Calculated properties

Y6GaAs2Se3 (space group C2/m), neutral C interstitial, 36-atom cell, from the pure elements by r2SCAN+SOC (remark: doubtful: it includes the strain energy of another functional's geometry) => defect formation energy 1.1 eV
LaZrSbO6 (space group P312), N dopant on an O site, 16.7% N by PBEsol => calculated energy separation between the highest filled and lowest empty states 0.565 eV
MgZr3Ti2 (space group P4/mmm) by r2SCAN => lattice constant a 3.051 Å, unit-cell parameter c 13.71 Å, crystallographic density Dx 5.123 g cm⁻³, mean distance to the closest neighbouring atom 3.008 Å, minimum atomic pair distance r_min 2.987 Å
Mg2Cd2Zn4AsTe7 (space group Cm), far pair by PBEsol => E(pair) − E(isolated defects) -0.029 eV
BaGaTaO5 (space group C2/c) by SevenNet-l3i5 (machine-learned potential) => enthalpy of formation -2.6 eV per atom
CSi7 (100) (space group C2/m), 3.7 Å film by PET-OMat-S (machine-learned potential) => E_surf 0.5 J m⁻²
Ga4As3Bi (space group C2), Zn substituting for Ga (next to 2 As and 2 Bi), 1 in 24 by r2SCAN+D4 (remark: doubtful: it includes the strain energy of another functional's geometry) => ΔE_sub 0.3 eV
La2YGa3N6 (space group C2) by vdW-DF => mh* (harmonic average over directions) 1.496 mₑ
Sc3Se (space group Cmcm) by HSE06 => average DOS within approximately ±0.2 eV of the Fermi level 0.722 states/eV per atom
MnAlSi (001) (space group P4/nmm), 17.1 Å film by PBEsol+DMFT => highest long-lived on-site d-electron moment in the paramagnetic (PM) phase 1.493 μ_B, largest instantaneous d-shell magnetic moment 2.325 μ_B, quasiparticle mass enhancement 3.114
Zr3Mn2Au (space group P4/mmm), (110) surface, 4.5 Å film by r2SCAN => vacuum work function 3.4 eV
Mg2SeI2, sheet by PBEsol => calculated maximum gap around the Fermi energy 2.572 eV, calculated energy separation between the highest filled and lowest empty states 2.572 eV
MgLaZnIn (space group F-43m) by MS-B86bl (remark: doubtful: it includes the strain energy of another functional's geometry) => enthalpy of formation -0.4 eV per atom
Ba5Nb4O15 (space group P-3m1) by HSE06 => calculated maximum gap around the Fermi energy 4.150 eV, calculated energy separation between the highest filled and lowest empty states 4.150 eV [observed: band gap 3.59 eV (powder, UV-vis diffuse reflectance)]
Pt9CuSn2 (space group P4/mmm), neutral Sn vacancy, 24-atom cell by HSE06 => average DOS within approximately ±0.4 eV of the Fermi level 0.624 states/eV per atom
Zn2AlTe4 (space group P-42m), Mn dopant on a Zn site, 1 in 8 by r2SCAN+rVV10 => ΔE_sub -0.2 eV